## Cu2SrSiS4 (space group I-42m), (001) in-plane biaxial strain of +3.6%
r2SCAN+D3(BJ)-ATM results
lowest optical phonon at the zone centre (negative if imaginary): 31.36 cm⁻¹
mean electronic relative permittivity: 6.437
long-wavelength refractive index (mean over directions): 2.537

## K3Rb3TeS2Se3 (space group R3), -0.75% uniaxial deformation along [1-100]
r2SCAN meta-GGA results
volume: 37.1 Å³/atom

## ZnCN2 (space group I-42d), -1% uniaxial deformation along [110]
HSE06 hybrid DFT results
volume: 13.4 Å³/atom
measured: unstrained ZnCN2 (I-42d): volume = 13.16 Å³/atom (293 K, diffraction)

## ZrCu2Te3 (space group C2/m), under 6 GPa
MACE-MPA-0 (machine-learned potential) results
remark: without LO-TO splitting
highest zone-center phonon: 216 cm-1